Calculated properties

Within PBEsol, Au<sub>12</sub>Mg<sub>3</sub>W [P4/mmm] is found to have a volume of 17 Å³ per atom. BaAg2TlSe4 [I-42m] was studied in r2SCAN, where its volume equals 28 Å³ per atom. Within PET-OMat-S (machine-learned potential), Cu9In2Ge [P4/mmm] is found to have a volume of 14 Å³ per atom. Pd<sub>3</sub>Se<sub>4</sub> [C2/m] ([100] axis strained uniaxially by -1.5%) was studied in PET-MAD-S 1.6 (machine-learned potential), where its volume equals 20 Å³ per atom. Within r2SCAN+SOC, AuCuSn [I4/mmm] is found to have a volume of 18 Å³ per atom. Within r2SCAN, Cr<sub>5</sub>Cu [P4/mmm] is found to have a volume of 11 Å³ per atom. C<sub>2</sub>H<sub>12</sub>B<sub>2</sub>N<sub>2</sub> [P2<sub>1</sub>/c] was studied in r2SCAN+rVV10, where its volume equals 7 Å³ per atom. In experiments on it, the volume is 7.55 Å³/atom (100 K, diffraction). Within PBEsol, Pd2CoSn4 [C2/m] is found to have a volume of 19 Å³ per atom. Within r2SCAN, O<sub>4</sub>Sn<sub>2</sub>Ti [P4<sub>2</sub>/mbc] ([110] axis strained uniaxially by -1.5%) is found to have a volume of 15 Å³ per atom. Within vdW-DF2, Br<sub>2</sub>IV [Ama2] (moments aligned in the same direction) is found to have a volume of 33 Å³ per atom. Within HSEsol, O<sub>3</sub>RuSr [P6<sub>3</sub>mc] (15 GPa) is found to have a volume of 11 Å³ per atom. Experimentally, O3RuSr (Pnma) at ambient pressure has a volume of 12.08 Å³/atom (diffraction). Within MACE-MPA-0 (machine-learned potential), ordered MgSi<sub>0.5</sub>Ge<sub>0.5</sub>O<sub>3</sub> [C2/m] is found to have a volume of 9 Å³ per atom. Cd2Hg3S5 [R3m] (+1.2% uniaxial strain along [1-100]) was studied in r2SCAN, where its volume equals 26 Å³ per atom. ordered Co<sub>2</sub>TaSi<sub>1.5</sub>Ge<sub>0.5</sub> [Amm2] was studied in HSE06, where its volume equals 13 Å³ per atom. ordered ZrS<sub>0.2</sub>Se<sub>1.8</sub> [P3m1] (biaxial ε<sub>∥</sub> = -2%, (0001) plane) was studied in r2SCAN+D3(BJ), where its volume equals 24 Å³ per atom. Within r2SCAN, NaO<sub>2</sub>Tb [I4<sub>1</sub>/amd] is found to have a volume of 14 Å³ per atom. ordered Hg<sub>0.5</sub>Mg<sub>0.5</sub>S [R3m] was studied in PBEsol+D3(BJ), where its volume equals 23 Å³ per atom. Within r2SCAN, NiP<sub>2</sub>Si [P-4m2] (biaxial ε<sub>∥</sub> = -0.5%, (001) plane) is found to have a volume of 17 Å³ per atom. GaGeMn [P4/nmm] (biaxial ε<sub>∥</sub> = +2.4%, (001) plane) was studied in CHGNet 0.3.0 (machine-learned potential) (remark: doubtful: it relaxed to a cell whose proportions differ from the given one's by over 8%), where its volume equals 16 Å³ per atom. Within r2SCAN, Al<sub>2</sub>Co<sub>6</sub>Mg<sub>3</sub>Si [Immm] (3 GPa) is found to have a volume of 12 Å³ per atom. Within PBEsol, Al<sub>7</sub>Cu<sub>2</sub>NiRu<sub>4</sub> [C2/m] is found to have a volume of 13 Å³ per atom. Within r2SCAN, Cs<sub>3</sub>F<sub>6</sub>Rh [R-3] is found to have a volume of 21 Å³ per atom. InGaAl10N10As2 [P1] (+1% uniaxial strain along [100]) was studied in PBEsol, where its volume equals 13 Å³ per atom. CoFe<sub>3</sub>N<sub>4</sub> [P-43m] (biaxial ε<sub>∥</sub> = +1.5%, (001) plane) was studied in PBEsol, where its volume equals 9 Å³ per atom. Within HSE06, AuAg [I41/amd] (started as I41/amd) is found to have a volume of 18 Å³ per atom. Within r2SCAN, MgNiGa5 [P4/mmm] is found to have a volume of 16 Å³ per atom. Within vdW-DF2, CdPb<sub>3</sub>SSe<sub>3</sub> [P4mm] (biaxial ε<sub>∥</sub> = -1%, (001) plane) is found to have a volume of 30 Å³ per atom. Ge<sub>2</sub>Y [P6/mmm] was studied in r2SCAN, where its volume equals 21 Å³ per atom. InScO3 [R3m] was studied in LAK, where its volume equals 13 Å³ per atom. Within PET-OMat-S (machine-learned potential), AuCu<sub>6</sub>In [P-6m2] is found to have a volume of 14 Å³ per atom. Within SG4, ordered Ta<sub>0.25</sub>Nb<sub>0.75</sub>B [Pm-3m] ([110] axis strained uniaxially by -0.8%) is found to have a volume of 12 Å³ per atom. Within r2SCAN, InSc2BSb4 [P-4m2] is found to have a volume of 31 Å³ per atom.